First-principles data

crystal & space group & system & experimental value & functional & remark & result \\
\hline
Al2BiSb & I-42d & - & - & r2SCAN & - & electronic part of the relative permittivity at the r²SCAN level 12.01 \\
Y7NiPd2 & Cmc2_1 & - & - & r2SCAN & - & cell volume per atom 26.5 Å³ per atom \\
La4Cu2Te3 & C2/m & (112) surface & - & PBEsol & - & WF 3.21 eV \\
MgSc2SnN4 & I4/mmm & - & - & r2SCAN & - & net magnetization 0.00 μ_B/atom \\
MgIr2O6 & P321 & - & - & r2SCAN & - & D_calc 9.14 g/cc; decomposition energy (negative if stable) 90 meV/atom; cohesive energy 4.93 eV per atom; D(E_F) 0.47 per eV per atom \\
YSc2 & P6/mmm & (11-22) surface & - & r2SCAN & - & surface energy 1.16 J m⁻² \\
Cs5Mo4AsO16 & P-1 & - & - & r2SCAN & - & net magnetization 0.00 μ_B/atom \\
KSc2Ta2N5 & R-3m & - & - & r2SCAN+rVV10 & - & D_calc 7.80 g/cc; decomposition energy (negative if stable) 84 meV/atom; cohesive energy 6.58 eV per atom; D(E_F) 0.30 per eV per atom \\
HgInGaSe2S2 & C2 & (100) surface & - & r2SCAN & - & surface energy 0.39 J m⁻² \\
Ag3CrF6 & C2/c & - & - & r2SCAN & - & ΔH_f -1.97 eV per atom \\
AuAl7F24 & P-1 & non-spin-polarized & - & r2SCAN0 & - & ΔH_f -3.57 eV per atom \\
K7Mo3O13 & P1 & - & - & r2SCAN+U & the magnetic order is undecided & net magnetization 0.04 μ_B/atom \\
KYZn4P4 & P-3m1 & - & - & r2SCAN+rVV10 & - & Wulff-averaged surface energy 0.65 J m⁻²; fractional area of the dominant set of symmetry-equivalent faces on the Wulff polyhedron 78 %; degree of flatness of the equilibrium particle shape 1.02; elongation of the equilibrium crystal habit 1; sphericity (Wulff construction) 0.85; formation energy ΔE_f for a 5 nm crystallite -0.612 eV per atom \\
Ti4ON3 & Pm-3m & - & - & r2SCAN & - & cell volume per atom 9.5 Å³ per atom \\
In2Se3 & Cm & - & In2Se3 (phase not stated): smallest direct gap 1.42 eV (direct), band gap 1.3 eV & HSE06 & - & calculated smallest valence-to-conduction band separation at the same k-point 1.60 eV; calculated E_g^SOC 1.21 eV \\
GdNi3 & R-3m & - & - & r2SCAN & - & ΔH_f -0.32 eV per atom \\
LuGeSe3 & P21/c & - & - & HSE06+D3 & - & calculated smallest valence-to-conduction band separation at the same k-point 2.22 eV; calculated E_g^SOC 2.19 eV; D_calc 6.95 g/cc; decomposition energy (negative if stable) 58 meV/atom \\
AcF3 & P6_3/mmc & (20-21) surface & - & r2SCAN & - & surface energy 0.68 J m⁻² \\
calcium ferrite-type CaAl2O4 & Pnma & - & CaAl2O4 (P21/c): volume 12.76 Å³/atom (diffraction) & HSE06 & - & cell volume per atom 9.4 Å³ per atom \\
MnFe3PTe2Cl2 & Pc & - & - & r2SCAN & - & ΔH_f -0.62 eV per atom \\
Ti2Re3Al & P6_3/mmc & (10-11) surface & - & r2SCAN & - & surface energy 2.75 J m⁻² \\
Cd2TeS & Pmc2_1 & - & - & r2SCAN & - & D_calc 5.32 g/cc; decomposition energy (negative if stable) 41 meV/atom; cohesive energy 2.49 eV per atom \\
Fe12SiO4(PO4)7 & P1 & - & - & r2SCAN+U & - & modulus of rigidity 44 GPa; Young modulus 115 GPa \\
Tb6Zr6N11 & C2/m & - & - & r2SCAN, for its lowest face & - & specific surface energy 1.33 J m⁻²; WF 2.24 eV \\
LiLa2FeO6 & R-3 & neutral O vacancy, O-rich & - & r2SCAN+rVV10 & - & formation energy E_f 2.43 eV \\
Na2S2O7 & P-1 & - & - & r2SCAN & - & electronic part of the relative permittivity at the r²SCAN level 2.26 \\
PtGe2 & P2_1/c & - & - & r2SCAN & - & D_calc 10.40 g/cc; decomposition energy (negative if stable) 6 meV/atom; cohesive energy 4.80 eV per atom; D(E_F) 0.33 per eV per atom \\
Ta14W13MoO76Te & R3 & - & - & HSE06 & - & calculated E_g^SOC 2.08 eV \\
Ti15Ga5Sn4 & Cmcm & - & - & r2SCAN & - & site magnetic moment (max.) 0.53 μB; FM stabilisation energy against the most favourable competing order -8 meV per magnetic atom \\
KBaRhMoO6 & F-43m & - & - & r2SCAN & - & D_calc 6.27 g/cc; decomposition energy (negative if stable) 80 meV/atom; cohesive energy 5.21 eV per atom \\
W7Mo & Im-3m & - & - & r2SCAN & - & ΔH_f 0.01 eV per atom \\
Mg5Bi2Te2 & I-42d & Na on Mg's site & - & the study of a defect (r2SCAN+rVV10, against HSE06's band edges, with one trapped carrier's self-interaction removed) & - & E_f(defect) at E_F = (E_V + E_C)/2 for the most favorable chemical potentials 0.70 eV \\